Simulation summary

HSE gives trigonal PtSe$_{2}$ (P$\bar{3}$m1, #164) (remark: it relaxed far from the starting structure) a volume of 25.9 Å^3/atom. In experiments on it, the volume is 20.18 Å³/atom (diffraction). revPBE+D3 predicts that cubic perovskite EuTiO$_{3}$ has a volume of 11.9 Å^3/atom. When it is measured, the volume is 11.91 Å³/atom (diffraction). LAK predicts that Ruddlesden-Popper Ba$_{3}$Zr$_{2}$S$_{7}$ (P4$_{2}$/mnm, #136) has a ΔH$_{f}$ of -2.18 eV atom⁻¹. HSEsol predicts that orthorhombic Ruddlesden–Popper La$_{4}$Ni$_{3}$O$_{10}$ (Cmce, #64) has a site-resolved spin magnetic moment of Ni of 1.43 μB. PET-MAD (a learned potential that was trained on r²SCAN), at its own relaxed structure and not DFT's predicts that monoclinic InCl$_{3}$ (C2/m, #12) has a volume of 27.7 Å^3/atom. r²SCAN gives orthorhombic LuFeO3 (Pnma) a site-resolved spin magnetic moment of Fe of 3.80 μB. Experimentally, LuFeO3 (P63cm) has an ordered moment of 2.84 μB (for Fe, 6 K, neutron diffraction). r²SCANh predicts that monoclinic KSb (P2$_{1}$/c, #14) has a volume of 38.4 Å^3/atom. Experimentally, KSb (P21/c) has a volume of 37.39 Å³/atom (diffraction). GGA-PBE predicts that cubic CdF$_{2}$ has a volume of 13.7 Å^3/atom. As measured, it has a volume of 13.03 Å³/atom (diffraction).